DFT results

Calculations on KCuMn2S3 (space group Fmmm) with DFT (PBE) yield a magnetic moment of 0.00 μB/atom.
Calculations on Gd₃Mg₄Ag₂ (space group P6̄) with DFT (PBE) yield a shear modulus G of 13 GPa and a Young's modulus of elasticity of 35 GPa.
With DFT (r2SCAN), we obtain for TiMoCrB₆ (space group R3m) (non-spin-polarized) a density ρ of 5.68 g/cc, an energy of cohesion of 6.27 eV/atom and a total DOS at the Fermi energy of 0.34 per eV per atom.
Calculations on Th₂Ir₂In (space group P4/mbm) with DFT (PBEsol) yield a fully quasi-harmonic average linear thermal expansivity at 300 K using the PBEsol functional of 10.6 ppm/K and a degree of compensation of positive thermal expansion by NTE modes at T = 300 K, calculated with PBEsol of 1 %.
Measurements on YMgGa (P-62m) find a volume of 22.47 Å³/atom (293 K, diffraction). Calculations on YMgGa (space group Pnma) with DFT (PBE) yield a volume per atom of 23.0 Å^3/atom.
With DFT (r2SCAN), we obtain for YMoN₃ (space group Pna2₁) a density ρ of 6.19 g/cc, an energy relative to competing phases of 43 meV/atom and an energy of cohesion of 5.90 eV/atom.
With DFT (r2SCAN), we obtain for Pt₂MnAl (space group Fm3̄m) a volume per atom of 14.7 Å^3/atom.
With DFT (r2SCAN), we obtain for Ba₈YNi (space group P3̄m1) a magnetic moment of 0.04 μB/atom.
With hybrid DFT (HSE06), we obtain for RbBr₅ (space group P4bm) a theoretical energy gap of 1.98 eV.
Calculations on Sr₂Ac₆O₁₁ (space group R3̄m) (compare: mixture) with RPBE against the same mixture yield a RPBE formation energy with respect to the mixture of competing phases of 32 meV/atom.
In experiments on LiBeN (P21/c), the volume is 8.58 Å³/atom (diffraction). Calculations on LiBeN (space group I-4m2) with DFT (r2SCAN) yield a volume per atom of 8.0 Å^3/atom.
Calculations on Tl2ReO2F4 (space group C2/m) with r2SCAN+rVV10 yield a volume per atom of 15.9 Å^3/atom.
With DFT (r2SCAN), we obtain for Li₂ZnH₄ (space group Fd3̄m) a volume per atom of 8.6 Å^3/atom.
With DFT (r2SCAN), we obtain for CsRb₂Mo₃Re₃As₆ (space group Amm2) (non-spin-polarized) a volume per atom of 29.4 Å^3/atom.
With DFT (r2SCAN), we obtain for PuVO₄ (space group I4₁/amd) a volume per atom of 14.2 Å^3/atom.
With DFT (r2SCAN), we obtain for LaNi₃Al₂ (space group P6/mmm) a theoretical energy gap of 0.00 eV.